* monoclinic Bi8Pd3Rh in P2/m: r²SCAN minimum over directions of the r2SCAN phonon-limited resistivity ρ at 300 K 20.86 μΩ·cm
* orthorhombic Sn4Pt in Ccce: r²SCAN+rVV10 mean atomic volume 23.5 Å³ per atom [experiment: volume 23.39 Å³/atom (diffraction)]
* MgZn2S3 in Cmc21: Boltzmann equation in the hybrid HSE06 wave-like tunneling fraction of κL at 300 K from the Boltzmann transport equation with HSE06 0.93 %, HSE06 Boltzmann-transport lattice thermal conductivity anisotropy (highest/lowest direction) at 300 K 1.15, lowest principal lattice thermal conductivity κ_lat at T = 300 K with the HSE06 hybrid functional 14.4 W/(m·K), average phonon broadening relative to mode frequency at 300 K from the BTE with the HSE06 hybrid functional 1.28 %, average lattice thermal conductivity at 300 K from the Boltzmann transport equation (HSE06) 15.43 W/(m·K)
* layered perovskite RuSr2O4: revTPSS formation enthalpy -2.14 eV per atom
* tetragonal ZnMoTi2 in P4/mmm, (001) face: r²SCAN+rVV10 surface energy per unit area 2.01 J/m²
* tetragonal CuAg3S2 in I41/a: HSE06 (remark: with a line 92% as strong at 187 cm⁻¹) wavenumber of the most intense Raman band in the 150–450 cm⁻¹ region at the HSE06 level 310 cm-1
* βII-ZnLi2SiO4: r²SCAN bulk modulus B0 103 GPa
* C14 Be2Mo in P63/mmc: r²SCAN+rVV10 bulk modulus B0 208 GPa
* hexagonal SnGaCa in P63/mmc: rev-vdW-DF2 magnetic moment 0.00 μB per atom
* SmZnPO in R-3m: Boltzmann equation in r²SCAN fractional contribution of intermode tunnelling to κph at T = 300 K from the phonon Boltzmann equation in r2SCAN 1.59 %, lattice thermal conductivity anisotropy ratio κ_max/κ_min at 300 K (BTE, r2SCAN) 1.84, κ_lat along the lowest-conductivity axis (T = 300 K, BTE, r²SCAN) 5.81 W/(m·K), r2SCAN BTE mode-averaged phonon linewidth normalized by frequency at 300 K 1.78 %, isotropic average of the lattice thermal conductivity tensor at 300 K (Boltzmann transport, r2SCAN meta-GGA) 9.08 W/(m·K), r²SCAN κl,avg at T = 300 K and grain size d = 20 nm 2.8 W/(m·K)
* SrCa2(PO4)2 in R-3: HSE06 εs 15.0
* zinc-blende MgSe in F-43m, (110) surface: r²SCAN+rVV10 surface energy per unit area 0.64 J/m²
* rhombohedral Sn4As3 in R-3m: r²SCAN+rVV10 formation enthalpy -0.09 eV per atom
* tetragonal Cd5TeS4 in I-4, temperature: 600, bands: hse06, carriers: electrons, doping: 19: AMSET without the carriers' screening of phonons (r²SCAN's bands fitted to HSE06's, with spin-orbit coupling) AMSET thermopower at n = 10¹⁹ cm⁻³ and T = 600 K -164 uV/K, peak n-type thermoelectric power factor S²σ at 600 K from AMSET 3.5 μW/(cm K²), maximum n-type power factor along the best axis at 600 K (AMSET) 3.5 μW/(cm K²), thermoelectric power factor (PF) anisotropy ratio, best/worst axis, with electron doping optimised for the best axis (AMSET, T = 600 K) 1.0, zT_max (n-type, 600 K, assumed κ_lat) 0.18
* orthorhombic IrRa2O5 in Pnma, (001) face: r²SCAN surface energy per unit area 0.40 J/m²
* CuPt-ordered AlGaAs2: r²SCAN's bands fitted to HSE06's (with spin-orbit coupling) input bandgap (HSE06+SOC) 1.58 eV
* orthorhombic Pt3Fe5 in Cmmm: r²SCAN bulk modulus B0 201 GPa
* HfTaRe in Imma, (001) surface: r²SCAN surface energy per unit area 3.21 J/m²
* orthorhombic GaO in Imm2: HSE06 calculated direct band gap 2.84 eV
* monoclinic AlCdAgTe3 in Cc, (33-1) face: r²SCAN surface energy per unit area 0.32 J/m²
* Mg2SiO4 in Fd-3m: r²SCAN+U formation enthalpy -3.11 eV per atom [experiment: formation enthalpy -512 kcal/mol (spinel, 298 K)]
* L12 PdCu3 in Pm-3m: r²SCAN bulk modulus B0 169 GPa
* hexagonal Al12CdO19 in P63/mmc, (10-10) face: r²SCAN+rVV10 VBM depth below vacuum 6.15 eV
* rhombohedral GaCdPS in R3m: r²SCAN mean atomic volume 22.5 Å³ per atom